Compound, Symmetry, System, Theory, Remark, Cell volume per atom [Å^3/atom], measured
ZrZn2O4, No. 74, -, r2SCAN, -, 11.8, -
Fe2SrBaO6, No. 225, -, PET-OMat-S (machine-learned potential), -, 12.5, -
HfS2, R-3m, +0.5% uniaxial strain along [0001], HSE06+D3, -, 23.3, -
Zn4CdSe3Te2, No. 44, -, Stillinger-Weber (force field), -, 26.0, -
Al5Bi2AsSb2, R3m, -, optB88-vdW, -, 29.8, -
Ga5IrTi3, No. 189, -, optB88-vdW, -, 16.2, -
HgMn3S2Se2, No. 160, -, PBEsol, not the ground state, 23.8, -
AlCuPtAg, No. 47, -, PBEsol, -, 14.2, -
ordered InI0.5Br0.5, No. 2, -, optPBE-vdW, doubtful: this method may have relaxed the cell to another structure than the given one, 42.9, -
PS2, C2, -, optB88-vdW, -, 22.9, -
Sn3AlSr, No. 107, -, r2SCAN, -, 28.7, -
MnP-type NiSi, -, "biaxial ε_∥ = +3%, (001) plane", PBEsol, -, 12.1, unstrained NiSi (Pnma): volume 12.09 Å³/atom (diffraction)
Zn4Mg3S5Se2, No. 160, -, MACE-MPA-0 (machine-learned potential), -, 22.6, -
half-Heusler PtHfGe, -, under an applied pressure of 10 GPa, r2SCAN, -, 18.2, -
HfCl2IBr, No. 7, -, LDA, -, 29.1, -
AuFe4Zr, No. 216, "biaxial ε_∥ = -1%, (001) plane", HSE06, -, 14.6, -